[HISS] Au3Ag7 (C2/m): D(E) averaged from about 0.2 eV below to about 0.2 eV above EF = 0.218 states/eV per atom
[r2SCAN meta-GGA] Ta3ZnN (Cmcm), at 4 GPa: D(E) averaged from about 0.2 eV below to about 0.2 eV above EF = 0.341 states/eV per atom
[WC] SrPdSn3 (I4mm): D(E) averaged from about 0.2 eV below to about 0.2 eV above EF = 0.353 states/eV per atom
[HSE06 hybrid DFT] URe2 (Fd-3m): D(E) averaged from about 0.2 eV below to about 0.2 eV above EF = 1.049 states/eV per atom, spin polarisation near the Fermi level = -9.88 %, highest spin moment of any atom = 1.448 Bohr magnetons
[r²SCAN+rVV10] PtNi7 (P-6m2), +1.2% biaxial strain in the (0001) plane: D(E) averaged from about 0.2 eV below to about 0.2 eV above EF = 1.484 states/eV per atom, spin polarisation near the Fermi level = -79.42 %, highest spin moment of any atom = 0.841 Bohr magnetons
[mBEEF] UCu2Si2 (P4/nmm), +3% biaxial strain in the (100) plane: D(E) averaged from about 0.2 eV below to about 0.2 eV above EF = 0.795 states/eV per atom, spin polarisation near the Fermi level = 62.81 %, highest spin moment of any atom = 2.285 Bohr magnetons [experimental value: unstrained UCu2Si2 (I4/mmm): ordered moment 2 μB (for U, neutron powder diffraction)]
[BEEF-vdW] Ga2ZnN (Cmcm): D(E) averaged from about 0.2 eV below to about 0.2 eV above EF = 0.213 states/eV per atom
[LDA (VWN)] Sn2C (Fm-3m): D(E) averaged from about 0.2 eV below to about 0.2 eV above EF = 0.269 states/eV per atom, average electron speed at the Fermi level = 7.541 10⁵ m/s
[optB86b-vdW+SOC] TiCo4Ge3 (I4/mmm): D(E) averaged from about 0.2 eV below to about 0.2 eV above EF = 0.924 states/eV per atom, highest spin moment of any atom = 0.650 Bohr magnetons, max. abs. orbital moment on a single atom = 0.032 Bohr magnetons
[DFT-LDA] MoReIrGe (F-43m), on the lattice of MoMnIrGe: D(E) averaged from about 0.2 eV below to about 0.2 eV above EF = 0.991 states/eV per atom, average electron speed at the Fermi level = 2.920 10⁵ m/s
[HSE06 hybrid DFT] FeCo3 (Pm-3m), on the lattice of TiCo3: D(E) averaged from about 0.2 eV below to about 0.2 eV above EF = 0.397 states/eV per atom, spin polarisation near the Fermi level = -41.03 %, highest spin moment of any atom = 3.193 Bohr magnetons
[MS-B86bl] VMoNbS6 (Cm): D(E) averaged from about 0.2 eV below to about 0.2 eV above EF = 0.342 states/eV per atom
[mBEEF] SrYMg4Co2 (Amm2), on the lattice of SrYMg4Pt2: D(E) averaged from about 0.2 eV below to about 0.2 eV above EF = 0.613 states/eV per atom, spin polarisation near the Fermi level = -11.36 %, highest spin moment of any atom = 1.797 Bohr magnetons
[GGA-PBEsol] GeSb2Te4 (R-3m), +3% biaxial strain in the (0001) plane: D(E) averaged from about 0.2 eV below to about 0.2 eV above EF = 0.459 states/eV per atom, mean biaxial stress (tension positive) = 1.094 GPa
[DFT-LDA] BaPb (P-1): D(E) averaged from about 0.2 eV below to about 0.2 eV above EF = 0.487 states/eV per atom
[HSE06 hybrid DFT] Pd6Si (P4/mmm), at 2 GPa: D(E) averaged from about 0.2 eV below to about 0.2 eV above EF = 0.312 states/eV per atom
[r²SCAN+rVV10] Zr2Ir2Cu (C2/c), on the lattice of Zr2Co2Cu: D(E) averaged from about 0.2 eV below to about 0.2 eV above EF = 0.717 states/eV per atom
[r2SCAN meta-GGA] Ca4NiAg3 (Pmm2): D(E) averaged from about 0.2 eV below to about 0.2 eV above EF = 0.468 states/eV per atom
[GGA-PBEsol] Ca2RhZnO6 (C2/m), at 5 GPa: D(E) averaged from about 0.2 eV below to about 0.2 eV above EF = 0.449 states/eV per atom, spin polarisation near the Fermi level = -10.92 %, highest spin moment of any atom = 1.162 Bohr magnetons
[r2SCAN meta-GGA] RuCu2 (P-3m1), on the lattice of NiCu2: D(E) averaged from about 0.2 eV below to about 0.2 eV above EF = 0.699 states/eV per atom, average electron speed at the Fermi level = 5.069 10⁵ m/s
[r2SCAN meta-GGA] In2B2NAs3 (Amm2) (remark: doubtful): D(E) averaged from about 0.2 eV below to about 0.2 eV above EF = 0.359 states/eV per atom
[SCAN] Ti3CoPt2Si3 (P3m1): D(E) averaged from about 0.2 eV below to about 0.2 eV above EF = 0.528 states/eV per atom
[GGA-PBEsol] Pt2HgSn4 (R-3m): D(E) averaged from about 0.2 eV below to about 0.2 eV above EF = 0.341 states/eV per atom
[BLYP] ScAuSn (P-62m): D(E) averaged from about 0.2 eV below to about 0.2 eV above EF = 0.640 states/eV per atom